B3PW91 run on AlGa₂B₂As₅ (space group Cm, No. 8), +1% biaxial strain in the (010) plane finished: theoretical smallest direct gap = 1.567 eV
r2SCAN run on Sr2ZnF6 (space group I4/mmm) finished: energy of formation = -3.63 eV/atom
LDA run on NaCl-type silver fluoride finished: density of states within about 0.2 eV of the Fermi level = 0.616 states/eV per atom, mean Fermi velocity = 2.008 10⁵ m/s
PBEsol run on NiCo₂Fe₃ (space group P3̄m1, No. 164) finished: volume = 11.0 Å³/atom
PBEsol run on layered lithium chromium oxide, spins alternating (10-11) planes finished: density = 4.453 g/cm³, mean distance to the nearest neighbour = 2.002 Å
PBEsol run on MgBeGe₂As₄ (space group I4̄2m, No. 121) finished: volume = 22.0 Å³/atom
MS1 run on Sn₃Cu₂Au (space group P6₃/mmc, No. 194) finished: density of states within about 0.4 eV of the Fermi level = 0.321 states/eV per atom
r2SCAN run on Li2CuBiS4 (space group Pc) finished: volume = 21.8 Å³/atom
HSE06 run on Al₆Mg₂N (space group Fm3̄m, No. 225) finished: density of states within about 0.2 eV of the Fermi level = 0.401 states/eV per atom
PET-OMat-S (machine-learned potential) run on V2Mn2C3 (space group C2/m) finished: bulk modulus = 194 GPa
PET-OMat-S+D3(BJ) (machine-learned potential) run on AlIn₂PAs₂ (space group P3m1, No. 156) finished: energy of formation = -0.23 eV/atom
TPSSh run on barium metaniobate (BaNb₂O₆) (space group Pmma, No. 51), -1.6% biaxial strain in the (010) plane finished: theoretical band gap = 2.81 eV; vs observed: unstrained BaNb2O6 (C2221): band gap = 3.84 eV (powder, diffuse reflectance)
r²SCAN+D3(BJ) run on SbCl5 (space group P21/c) finished: mean electron mass = 1.07 m_e
HSE06 run on Ta₃O₈ (space group Pmma, No. 51), -0.75% uniaxial strain along [010] finished: volume = 13.3 Å³/atom; vs observed: unstrained Ta3O8 (Pmma): volume = 13.02 Å³/atom (diffraction)
MACE-MPA-0 (machine-learned potential) run on TlSe-type GaInSe₂, started as I4/mcm finished: energy of formation = -0.51 eV/atom
vdW-DF3-opt2 run on MgPb2ZnTe4 (space group Pmm2) finished: mean electron mass = 0.28 m_e
LDA (VWN) run on Sn₂ZrFe₂ (space group I4/mmm, No. 139) finished: theoretical band gap = 0.00 eV
HSE03 run on AuNi₄Mn (space group P1̄, No. 2), on the lattice of MnPd4Au finished: theoretical band gap = 0.00 eV
SOGGA11 run on CH₃Cl (space group P2₁/c, No. 14) finished: mean electron mass = 2.02 m_e
PET-OMAD-S (machine-learned potential) run on SnSi₇ (space group P4̄m2, No. 115) finished: volume = 21.6 Å³/atom
r2SCAN run on PdCuSc₃ (space group P2/m, No. 10) finished: mean distance from the Pd site to its 11 nearest neighbours = 2.897 Å
r²SCAN-L run on MgPt2Si2 (space group Cmcm), on the lattice of MgNi2Si2 finished: density of states within about 0.4 eV of the Fermi level = 0.265 states/eV per atom
PET-OMAD-S (machine-learned potential) run on Ba2Ag4Sn3Pb (space group P-4m2) finished: volume = 26.3 Å³/atom
HSE06 run on Sn₂CdCa₄ (space group R3̄m, No. 166), at 8 GPa finished: density of states within about 0.2 eV of the Fermi level = 0.189 states/eV per atom
PBEsol run on TiNbMo2O6 (space group R3) (remark: doubtful) finished: volume = 10.6 Å³/atom
CHGNet 0.3.0 (machine-learned potential) run on dizirconium silicide (Zr₂Si) (space group I4/mcm, No. 140), +1.2% uniaxial strain along [110] finished: energy relative to the unstrained cell = 0.730 meV/atom, uniaxial stress, positive in tension = 1.006 GPa
AM05 run on RhCs₂Cl₅ (space group P4/mmm, No. 123) (remark: doubtful) finished: spin polarisation near the Fermi level = -32.61 %
HSE06 run on H₂Ca₂O₃ (space group P3̄m1, No. 164), +0.8% uniaxial strain along [11-20] finished: onset of strong absorption (10 per μm) = 6.677 eV, reflectance at 589 nm = 6.247 %, refractive index at 589 nm = 1.666, extinction coefficient at 589 nm = 0.000, refractive index at 193 nm = 2.023, extinction coefficient at 193 nm = 0.094
PBEsol run on Ag4Zn2Si2SeSTe6 (space group P1) finished: density = 5.718 g/cm³, mean distance to the nearest neighbour = 2.465 Å, lattice constant a = 7.344 Å, lattice constant b = 7.381 Å, lattice constant c = 8.461 Å, mean distance from the Zn site to its 4 nearest neighbours = 2.625 Å
HSE06 run on NbTi₃SiC₂ (space group Cmcm, No. 63) finished: energy of formation = -0.91 eV/atom
rev-vdW-DF2 run on Cu2NbVO6 (space group R3), -3% uniaxial strain along [0001] (remark: doubtful) finished: hole mass (harmonic mean over directions) = 2.791 m_e
r²SCAN+D3(BJ) run on C₆H₂Cl₂O₄ (space group P2₁/c, No. 14) finished: hole mass (harmonic mean over directions) = 2.900 m_e